With r²SCAN, we obtain for Ni3Ag2In [C2] (external pressure of 10 GPa) an a-axis lattice constant of 8.221 Å, a b-axis lattice constant of 4.477 Å, a lattice constant c of 5.137 Å, a theoretical density of 10.44 g/cc, an avg. NN distance rNN of 2.559 Å and a shortest Ni nearest-neighbour distance of 2.524 Å.
Calculations on Sr6TaS8 [Fm-3m] with SevenNet-0 (machine-learned potential) (remark: without LO-TO splitting) yield a highest phonon wavenumber at q = 0 (without LO–TO splitting) of 265 cm^-1.
Calculations on BaCu3O4 [Cmmm] (-1.5% strain applied along the [100] axis) with r²SCAN (remark: doubtful: the cells may be in different spin or electronic states, so their differences needn't come from the stated change) yield a b-axis lattice constant of 11.06 Å, a lattice constant c of 3.972 Å, a theoretical density of 5.452 g/cc, an avg. NN distance rNN of 2.026 Å, a shortest Cu nearest-neighbour distance of 1.907 Å and a longest Cu bond length in the first coordination shell of 1.955 Å. In the lab, BaCu3O4 (Cmmm) shows a = 5.5, b = 10.98, c = 3.92 Å (diffraction, on the paper's own axes).
Calculations on GeSn3TeSe3 [Imma] (Imma order with 42% unlike pairs) with PET-OMAD-S (machine-learned potential) yield an E_f of -0.33 eV/atom.
Calculations on monoclinic wolframite-type copper(II) tungstate with r²SCAN (remark: not the ground state) yield an a-axis lattice constant of 4.681 Å, a b-axis lattice constant of 5.512 Å, a lattice constant c of 5.071 Å, a theoretical density of 7.935 g/cc, an avg. NN distance rNN of 1.858 Å and a lattice parameter β (conventional cell) of 95.16 °. Experimentally, CuWO4 (P-1) has a density of 7.5 g/cm³ (298 K).
Calculations on BaNiGe2 [Cmcm] with SevenNet-l3i5 (machine-learned potential) yield a bulk modulus of 57 GPa.
With vdW-DF3-opt2, we obtain for TaS2 [R3m] (at 6 GPa) a density of states N(E) averaged over approximately EF ± 0.2 eV of 0.745 states/eV per atom and a mean carrier speed at the Fermi energy of 2.932 10⁵ m/s.
With r²SCAN, we obtain for CaAg2Se4 [I4_1/a] (external pressure of 1 GPa) a volume per atom of 24.1 Å3/atom.
With rVV10, we obtain for C6H7N3OS [P2_1/c] (external pressure of 4 GPa) (remark: doubtful: the cell isn't fully relaxed) a volume per atom of 8.7 Å3/atom. In experiments on C6H7N3OS (P21/c) at ambient pressure, the volume is 10.95 Å³/atom (293 K, diffraction).
Calculations on ZnHg3P8 [C2/m] (+1.5% biaxial strain in the (100) plane, other dimensions held) with rVV10 (remark: doubtful: a control may not isolate what it is meant to, or may not be quite as described) yield a density of states N(E) averaged over approximately EF ± 0.4 eV of 0.174 states/eV per atom, an elastic strain energy of 3.138 meV/atom and an average of the two in-plane principal stresses (tension taken as positive) of 1.496 GPa.
Calculations on 1T-palladium diselenide [P-3m1] (uniaxially strained by +2% along [1-100], zero transverse strain) with r²SCAN yield a density of states N(E) averaged over approximately EF ± 0.2 eV of 0.377 states/eV per atom, a mean carrier speed at the Fermi energy of 4.840 10⁵ m/s, an elastic strain energy of 3.529 meV/atom and a tension-positive uniaxial stress of 2.751 GPa.
With r²SCAN, we obtain for NbRh5 [Cmmm] ((010) in-plane biaxial strain of -2.4%) a longest Nb bond length in the first coordination shell of 2.747 Å and a strain perpendicular to the (010) plane of 2.364 %.
With PBEsol, we obtain for 8H-silicon carbide [P6_3mc] (shear strain of +5.4% between the [11-20] and [1-100] directions) a strong-absorption onset (α = 10 μm⁻¹) of 4.468 eV, a R(589 nm) of 23.02 %, an optical constant n at 589 nm of 2.844, an extinction coefficient κ (λ = 589 nm) of 0.000, an optical constant n at 193 nm of 3.942 and an extinction coefficient κ (λ = 193 nm) of 2.236. In the lab, unstrained SiC (moissanite, P63mc) shows a refractive index of 2.69 (single crystal).
Calculations on Hf3Ni4Si4 [Immm] with vdW-DF2 yield a theoretical energy gap of 0.00 eV.
With r²SCAN+SOC, we obtain for Ti4W5 [P-3m1] a volume per atom of 16.0 Å3/atom.
Calculations on Sc4Si2N [I4/mmm] with HSE06 yield a theoretical energy gap of 0.00 eV.